DFT results

When LaO₆Sc₂Y [No. 164] is calculated with DFT-LDA, the mh* (harmonic average over directions) is 1.506 m_e.

When Ge₂N₂O [No. 44] is calculated with DFT (PBE), the electron effective mass m* is 0.34 m_e.

When zinc blende beryllium selenide (+2% uniaxial strain along [110]) is calculated with DFT (PBEsol), the ρ_calc is 4.269 g/cc, the mean distance to the closest neighbouring atom is 2.224 angstrom, the minimum first-shell distance around Be is 2.224 angstrom, the longest Be bond length in the first coordination shell is 2.240 angstrom and the average Poisson strain is -0.429 %. As measured, unstrained BeSe (sphalerite, F-43m) has a density of 4.315 g/cm³.

When FGe₂N [No. 39] is calculated with GLLB-SC (remark: doubtful), the mh* (harmonic average over directions) is 0.799 m_e.

We ran r2SCAN meta-GGA on AsCoZr [No. 129] and found that its mean atomic volume is 17.7 Å³ per atom.

We ran DFT (PBE) on Pb₂SSe₂Sn [No. 71] (remark: doubtful: it includes the strain energy of another functional's geometry) and found that its formation energy from the elements is -0.49 eV atom⁻¹.

When Al₂As₂GaP [No. 119] (at 2 GPa) is calculated with r2SCAN meta-GGA, the mh* (harmonic average over directions) is 0.259 m_e.

When Ni2H [R-3m] (spins alternating (0001) planes) is calculated with DFT (PBE), the computed Eg is 0.00 eV.

When alpha-vanadia [No. 59] (-1.5% biaxial strain in the (100) plane) is calculated with r2SCAN meta-GGA, the electron effective mass m* is 2.82 m_e.

We ran SevenNet-l3i5 (machine-learned potential) on CaCu₅ [No. 191] and found that its mean atomic volume is 15.1 Å³ per atom.

When BrCl₂CsPb perovskite [No. 123] is calculated with rSCAN, the mh* (harmonic average over directions) is 0.197 m_e.

We ran PBEsol+D3 on Al₂CS [No. 156] (-0.8% biaxial strain in the (11-20) plane) and found that its mean atomic volume is 15.1 Å³ per atom.

We ran DFT (PBEsol) on MgZn5O6 [R3] (+3% biaxial strain in the (10-10) plane) and found that its lattice constant c is 16.10 angstrom, its ρ_calc is 5.076 g/cc, its mean distance to the closest neighbouring atom is 1.989 angstrom, its minimum first-shell distance around Mg is 1.983 angstrom, its longest Mg bond length in the first coordination shell is 2.001 angstrom and its lattice strain Δd/d0 of the (101̄0) planes is -3.088 %.

We ran r2SCAN+rVV10 on SiSn [No. 186] and found that its energy relative to the Cm phase is 40.08 meV atom⁻¹.

When MgCoGeO4 [Imma] (-0.5% biaxial strain in the (010) plane) is calculated with HSE06 hybrid DFT, the computed Eg is 3.28 eV.

When MgO₄SnZn [No. 74] (+2% biaxial strain in the (001) plane) is calculated with rigid-ion Morse (force field), the mean atomic volume is 11.6 Å³ per atom.

When NbSSe [No. 156] is calculated with PBE+D3(BJ), the mean atomic volume is 20.0 Å³ per atom.

When Bi₂Ge₂Te₅ [No. 8] (-0.8% biaxial strain in the (001) plane) is calculated with DFT (PBE) (remark: doubtful: the k-points may have missed a band edge, or a crossing of bands), the computed minimum direct energy gap is 0.285 eV.

When a sheet of Ge2PBr (-2% biaxial strain in its plane) is calculated with r2SCAN meta-GGA, the mh* (harmonic average over directions) is 0.231 m_e.

We ran DFT-LDA on MgZnCl4 [P2/m] (remark: doubtful) and found that its mh* (harmonic average over directions) is 1.850 m_e.

When MnZn4S5 [P3m1] is calculated with DFT (PBE), the mean atomic volume is 20.6 Å³ per atom.

We ran PBE+D3(BJ) on Hf2Mo2Se5Te3 [P3m1] and found that its formation energy from the elements is -0.67 eV atom⁻¹.

We ran r2SCAN meta-GGA on HgMgS₂ [No. 160] (+3% biaxial strain in the (0001) plane) and found that its lattice strain Δd/d0 of the (0001) planes is -2.546 %.

We ran MACE-MPA-0 (machine-learned potential) on GaIn₂P₃ [No. 44] (-0.75% uniaxial strain along [100]) and found that its mean atomic volume is 24.7 Å³ per atom.

When Fe3Co4Pt [Cmmm] (+1.2% uniaxial strain along [001]) is calculated with DFT (PBEsol), the DOS within ~0.2 eV of EF is 0.645 states/eV per atom, the spin polarisation of the electronic states near the Fermi level is -47.44 %, the maximum local spin moment is 2.753 μ_B, the E_strained − E_unstrained is 0.547 meV atom⁻¹ and the uniaxial stress (tension positive) is 1.637 GPa.

When hexagonal tungstic oxide [No. 191] (+3% shear strain between [11-20] and [1-100]) is calculated with HSE06@PBE, the computed Eg is 2.14 eV. When WO3 (P6/mmm) is measured, the band gap is 2.81 eV (nanostructure, UV-vis diffuse reflectance).

We ran PBEsol+D3 on wurtzite zinc(II) sulfide and found that its computed minimum direct energy gap is 2.280 eV. Experiment gives it a band gap of 3.91 eV (2H, 2 K, gap at Gamma).

When Ru4SiGe [P-6m2] is calculated with PET-OMat-S (machine-learned potential), the formation energy from the elements is -0.02 eV atom⁻¹.

When Mn₂NbO₆Y [No. 9] is calculated with DFT (PBE), the maximum local spin moment is 4.401 μ_B.

When NbO₁₀TaV₂ [No. 75] (+0.8% uniaxial strain along [001]) is calculated with DFT (PBE), the computed Eg is 1.70 eV.

We ran optB88-vdW on CaO₆SnTi₂ [No. 25] (remark: doubtful) and found that its electron effective mass m* is 1.10 m_e.

When LiSbTe₂ [No. 166] is calculated with PW91 (remark: doubtful: it includes the strain energy of another functional's geometry), the formation energy from the elements is -0.44 eV atom⁻¹.